Calculated properties

When RaAlInTe4 (space group I222) (uniaxially strained by -1.2% along [100]) is calculated with HSE06 hybrid DFT (remark: without LO-TO splitting), the maximum zone-center phonon frequency (no LO-TO splitting) is 316 cm^-1.

We ran SevenNet-l3i5 (machine-learned potential) on MgZr4Cu (space group P4/mmm) (remark: without LO-TO splitting) and found that its maximum zone-center phonon frequency (no LO-TO splitting) is 225 cm^-1.

When Pt5Se6Te4 (space group P3m1) is calculated with HSE06+D3(BJ) (remark: without LO-TO splitting), the maximum zone-center phonon frequency (no LO-TO splitting) is 227 cm^-1.

We ran r2SCAN meta-GGA on NaTlTeSe4 (space group Cm) (remark: without LO-TO splitting) and found that its maximum zone-center phonon frequency (no LO-TO splitting) is 253 cm^-1.

We ran r2SCAN meta-GGA on MgZnSn2As4 (space group I-4) (remark: without LO-TO splitting) and found that its maximum zone-center phonon frequency (no LO-TO splitting) is 305 cm^-1.

We ran MACE-MPA-0 (machine-learned potential) on MnAlSn (space group I4mm) (remark: without LO-TO splitting) and found that its maximum zone-center phonon frequency (no LO-TO splitting) is 262 cm^-1.

When Ta3Ni (space group Pm-3n) (cell parameters taken from Ta3Pd) is calculated with MACE-MPA-0 (machine-learned potential) (remark: without LO-TO splitting), the maximum zone-center phonon frequency (no LO-TO splitting) is 102 cm^-1.

When RbBrF2 (space group P63/mmc) (-2% biaxial strain in the (0001) plane) is calculated with DFT (PBEsol) (remark: without LO-TO splitting), the maximum zone-center phonon frequency (no LO-TO splitting) is 509 cm^-1.

We ran DFT (PBEsol) on Hf2TiVN2 (space group Pm) (remark: without LO-TO splitting) and found that its maximum zone-center phonon frequency (no LO-TO splitting) is 596 cm^-1.

We ran r2SCAN+D3(BJ)-ATM on K2SnF6 (space group P-31m) (remark: without LO-TO splitting) and found that its maximum zone-center phonon frequency (no LO-TO splitting) is 572 cm^-1.

When CaYCuSi (space group F-43m) is calculated with DFT (PBEsol) (remark: without LO-TO splitting), the maximum zone-center phonon frequency (no LO-TO splitting) is 254 cm^-1.

When HgZn3STe3 (space group P3m1) ((10-10) plane strained biaxially by +2.4%) is calculated with DFT (PBEsol) (remark: without LO-TO splitting), the maximum zone-center phonon frequency (no LO-TO splitting) is 289 cm^-1.

When SrCa2F6 (space group P-31m) is calculated with DFT (PBEsol) (remark: without LO-TO splitting), the maximum zone-center phonon frequency (no LO-TO splitting) is 388 cm^-1.

We ran PET-MAD-S 1.6+D3(BJ) (machine-learned potential) on Ga9NAs8 (space group P31m) (remark: without LO-TO splitting) and found that its maximum zone-center phonon frequency (no LO-TO splitting) is 477 cm^-1.

When potassium silanide (KSiH3) (space group P2_1/m) is calculated with DFT (PBEsol) (remark: without LO-TO splitting), the maximum zone-center phonon frequency (no LO-TO splitting) is 1851 cm^-1.

When LaAlTe2 (space group Pm) (uniaxially strained by -2.4% along [001]) is calculated with HSE06 hybrid DFT (remark: without LO-TO splitting), the maximum zone-center phonon frequency (no LO-TO splitting) is 295 cm^-1.

We ran DFT (PBEsol) on Ga4AlBN6 (space group R3) (4 GPa) (remark: without LO-TO splitting) and found that its maximum zone-center phonon frequency (no LO-TO splitting) is 799 cm^-1.

We ran SevenNet-l3i5 (machine-learned potential) on Ba4PBiO (space group I4mm) (remark: without LO-TO splitting) and found that its maximum zone-center phonon frequency (no LO-TO splitting) is 229 cm^-1.

Measurements on unstrained PdCoO2 (delafossite, R-3m) find a highest zone-centre phonon of 730 cm⁻¹ (single crystal). We ran r2SCAN meta-GGA on delafossite PdCoO2 (space group R-3m) (+1.2% biaxial strain in the (0001) plane) (remark: without LO-TO splitting) and found that its maximum zone-center phonon frequency (no LO-TO splitting) is 708 cm^-1.

When kesterite CdAg2SnS4 is calculated with DFT (PBEsol) (remark: without LO-TO splitting), the maximum zone-center phonon frequency (no LO-TO splitting) is 324 cm^-1.

We ran DFT (PBEsol) on Sr2AuP (space group Fm-3m) (remark: without LO-TO splitting) and found that its maximum zone-center phonon frequency (no LO-TO splitting) is 156 cm^-1.

We ran r2SCAN meta-GGA on PtAu2 (space group C2/m) (uniaxially strained by -1.2% along [100]) (remark: without LO-TO splitting) and found that its maximum zone-center phonon frequency (no LO-TO splitting) is 161 cm^-1.

We ran HSE06 hybrid DFT on Ag2GeS3 (space group Cc) (+1% biaxial strain parallel to (010), zero out-of-plane strain) (remark: without LO-TO splitting) and found that its maximum zone-center phonon frequency (no LO-TO splitting) is 418 cm^-1.

When GaAlS2 (space group P-6m2) is calculated with HSE06+D3 (remark: without LO-TO splitting), the maximum zone-center phonon frequency (no LO-TO splitting) is 506 cm^-1.